The (100) facet of Ga5N2P3 (Imm2, no. 44) (3.6 Å film) was studied in r2SCAN meta-GGA, where its calculated minimum direct energy gap equals 2.810 eV.
A 2D form of Tl2ZrBr6 (R-3, no. 148) (3 layers) was studied in HISS+SOC, where its calculated minimum direct energy gap equals 4.054 eV.
RbHgSbSe3 (P21/c, no. 14) was studied in HISS, where its calculated minimum direct energy gap equals 2.533 eV.
Within r2SCAN meta-GGA, a 2D form of lead(II) iodide (PbI2) (P3m1, no. 156) (4 layers) is found to have a calculated minimum direct energy gap of 2.706 eV. In the lab, PbI2 (R-3m) shows a band gap of 2.8 eV (film, 2 layers, scanning tunnelling spectroscopy).
Within HSEsol, the (100) facet of Na4TlI5 (Immm, no. 71) (9.1 Å film) is found to have a calculated minimum direct energy gap of 3.689 eV.
Within HSE06 hybrid DFT, the (110) facet of InGaAlP3 (Cmc21, no. 36) (7.7 Å film) is found to have a calculated minimum direct energy gap of 2.733 eV.
ordered GaP0.8As0.2 (I-4m2, no. 119) was studied in AM05, where its calculated minimum direct energy gap equals 1.480 eV. In experiments on GaP0.8As0.2 (alloy, F-43m), the smallest direct gap is 2.44 eV (polycrystal, 1e+17 carriers per cm³, 300 K, electroreflectance).
Li2CaI4 (C2/m) was studied in DFT-LDA, where its calculated minimum direct energy gap equals 3.793 eV.